We ran optB86b-vdW on NO2Cl (space group Cmcm) and found that its formation energy from the elements is -0.26 eV atom⁻¹.
We ran r2SCAN on Na<sub>2</sub>O<sub>2</sub> (space group P-62m, #189) and found that its V/N is 12.1 Å^3/atom. As measured, it has a volume of 12.48 Å³/atom (diffraction).
We ran r2SCAN on B2 PdAl (space group Pm-3m, #221) and found that its calculated density is 7.81 g cm⁻³, its energy above the lowest-energy combination of other phases is 35 meV atom⁻¹, its cohesive energy (E<sub>coh</sub>) is 4.74 eV atom⁻¹ and its Fermi-level density of states is 0.29 per eV per atom. As measured, it has a density of 7.812 g/cm³ (cubic, phase stable above 1128 K, X-ray).
When LiRh2P2 (space group I4/mmm) is calculated with r2SCAN, the hyperbolic bandwidth is 0.00 eV, the CIELAB chroma is 11, the L* is 77, the a* (redness/greenness) is -10, the CIELAB b* is 3 and the lowest of the three principal plasma energies is 3.80 eV.
When NaMgBi (space group P4/nmm, #129) is calculated with r²SCAN+rVV10, an upper bound, the polar well depth is 0.0 meV atom⁻¹ and the polarisation switching energy barrier E<sub>b</sub> is 0.0 meV atom⁻¹.
We ran PBEsol on Na<sub>2</sub>Au<sub>2</sub>Sn (space group R-3m, #166) (wavelength: 633, thickness: 10) and found that its lowest of the three principal plasma energies is 3.90 eV, its intermediate-to-maximum principal plasma frequency ratio is 1, its R at 633 nm is 61 %, its LSPR quality factor −ε′/ε″ (λ = 633 nm) is 0.13, its L* is 84 and its a* (redness/greenness) is -6.
We ran r²SCAN+rVV10 on AuGaTe<sub>2</sub> (space group I-42d, #122) and found that its formation energy from the elements is -0.22 eV atom⁻¹.
We ran r2SCAN on La<sub>3</sub>AlO (space group Pm-3m, #221) and found that its r2SCAN-calculated λ × mean-squared phonon energy is 97 meV² and its ω<sub>ln</sub> is 13.0 meV.
When Li<sub>2</sub>CoAlO<sub>4</sub> (space group C2/m, #12) is calculated with r²SCAN+U, the magnetic moment is 0.00 μB/atom.
We ran r2SCAN on GaF<sub>3</sub> (space group R-3c, #167) and found that its calculated minimum direct band gap is 6.16 eV. When it is measured, the band gap is 9.8 eV.
When LaIrP (space group I4<sub>1</sub>md, #109) (compare: structure) is calculated with RPBE, the GGA-RPBE atomic volume is 21.15 Å^3/atom and the ΔE<sub>f</sub> (RPBE) is -1.166 eV atom⁻¹.
When Mg<sub>4</sub>ReN<sub>5</sub> (space group I4/m, #87) is calculated with HSE06, the calculated minimum direct band gap is 1.14 eV.
When Ba3In2WO9 (space group P-3m1) is calculated with HSE06, the V/N is 14.4 Å^3/atom.
When Ca<sub>4</sub>SbBr<sub>5</sub> (space group C2/m, #12) is calculated with r²SCAN+rVV10, the formation energy from the elements is -2.03 eV atom⁻¹.
When TiMoN (space group P4/nmm, #129) is calculated with r2SCAN, the calculated density is 7.41 g cm⁻³, the energy above the lowest-energy combination of other phases is 116 meV atom⁻¹, the cohesive energy (E<sub>coh</sub>) is 6.21 eV atom⁻¹ and the Fermi-level density of states is 0.52 per eV per atom.
When Sb(SO<sub>4</sub>)F (space group P-1, #2) is calculated with r²SCAN+rVV10, the calculated density is 4.08 g cm⁻³ and the cohesive energy (E<sub>coh</sub>) is 4.24 eV atom⁻¹.